YScIn2Al2N6 (space group P3m1) by PBEsol -> length of lattice vector a 3.177 Å, lattice constant c 15.40 Å, crystallographic density D_x 6.186 g/cm3, mean nearest-neighbour distance 2.203 Å, min. Y–1NN distance 2.321 Å, maximum first-shell bond length around yttrium 2.328 Å
In2GaAs3 (space group Cm), ordered Imm2 structure by PBE -> length of lattice vector a 7.410 Å, lattice parameter b 12.82 Å, lattice constant c 4.263 Å, crystallographic density D_x 5.255 g/cm3, mean nearest-neighbour distance 2.557 Å
Sr2PtTeO6 (space group I4/m) by PBE -> length of lattice vector a 5.760 Å, lattice constant c 8.371 Å, crystallographic density D_x 7.103 g/cm3, mean nearest-neighbour distance 2.186 Å
NbWS4 (space group Cm), +1.2% biaxial strain in the (100) plane by PBE+D3(BJ) -> length of lattice vector a 11.88 Å, lattice parameter b 3.269 Å, lattice constant c 5.678 Å, crystallographic density D_x 6.182 g/cm3, mean nearest-neighbour distance 2.424 Å, min. S–1NN distance 2.412 Å
LiYAgP2 (space group Pmmm), under uniaxial strain of +2% in the [010] direction by PBEsol -> length of lattice vector a 3.835 Å, lattice parameter b 3.984 Å, lattice constant c 5.519 Å, crystallographic density D_x 5.232 g/cm3, mean nearest-neighbour distance 2.502 Å, min. P–1NN distance 2.203 Å
Sc3TaO7 (space group C2221), biaxial ε_∥ = -1%, (001) plane by PBE -> length of lattice vector a 7.231 Å, lattice parameter b 10.00 Å, lattice constant c 7.195 Å, crystallographic density D_x 5.460 g/cm3, mean nearest-neighbour distance 2.026 Å, min. Ta–1NN distance 1.901 Å
SrIrCd4 (space group Pmma) by PBEsol -> length of lattice vector a 8.533 Å, lattice parameter b 4.322 Å, lattice constant c 7.481 Å, crystallographic density D_x 8.782 g/cm3, mean nearest-neighbour distance 2.780 Å, min. Cd–1NN distance 2.642 Å
ZrNbP (space group Pnma), biaxial ε_∥ = -2.4%, (001) plane by PBEsol -> length of lattice vector a 6.665 Å, lattice parameter b 3.455 Å, lattice constant c 8.368 Å, crystallographic density D_x 7.413 g/cm3, mean nearest-neighbour distance 2.552 Å, min. Nb–1NN distance 2.511 Å; vs lab value: ZrNbP (Pnma): a = 6.886, b = 3.571, c = 8.337 Å (diffraction, on the paper's own axes)
lithium aluminum disulfide (space group P3m1) by PBEsol -> length of lattice vector a 3.765 Å, lattice constant c 6.418 Å, crystallographic density D_x 2.066 g/cm3, mean nearest-neighbour distance 2.235 Å
Pb5SnS4Se2 (space group P1) by PBEsol -> length of lattice vector a 4.201 Å, lattice parameter b 8.403 Å, lattice constant c 9.394 Å, crystallographic density D_x 7.605 g/cm3, mean nearest-neighbour distance 2.915 Å
TiNb3Ru4 (space group Cmmm), -1% uniaxial strain along [100] by PBE -> length of lattice vector a 6.612 Å, lattice parameter b 12.20 Å, lattice constant c 3.081 Å, crystallographic density D_x 9.769 g/cm3, mean nearest-neighbour distance 2.680 Å, min. Nb–1NN distance 2.739 Å
NbW3Si8 (space group Cmmm), -1% uniaxial strain along [010] by PBEsol -> length of lattice vector a 4.558 Å, lattice parameter b 7.824 Å, lattice constant c 9.109 Å, crystallographic density D_x 8.885 g/cm3, mean nearest-neighbour distance 2.603 Å, min. Si–1NN distance 2.601 Å
ZrMnGe (space group Pnma) by PBE -> length of lattice vector a 6.610 Å, lattice parameter b 3.891 Å, lattice constant c 7.772 Å
CoPtNi2Al4 (space group I4/mmm), biaxial ε_∥ = -0.5%, (001) plane by PBE -> length of lattice vector a 5.904 Å, lattice constant c 5.851 Å, crystallographic density D_x 7.805 g/cm3, mean nearest-neighbour distance 2.549 Å, min. Co–1NN distance 2.549 Å, maximum first-shell bond length around cobalt 2.549 Å
Ge2Sc2Te5 (space group P-3m1), biaxial ε_∥ = +1.2%, (0001) plane by rVV10 -> length of lattice vector a 4.285 Å, lattice constant c 17.09 Å, crystallographic density D_x 5.333 g/cm3, mean nearest-neighbour distance 2.969 Å, min. Ge–1NN distance 3.028 Å, maximum first-shell bond length around germanium 3.060 Å
AlB3N4 (space group Pm) by rev-vdW-DF2 -> length of lattice vector a 4.471 Å, lattice parameter b 2.631 Å, lattice constant c 5.221 Å, crystallographic density D_x 3.147 g/cm3, mean nearest-neighbour distance 1.543 Å, angle between the a and c axes of the conventional cell 97.40 degrees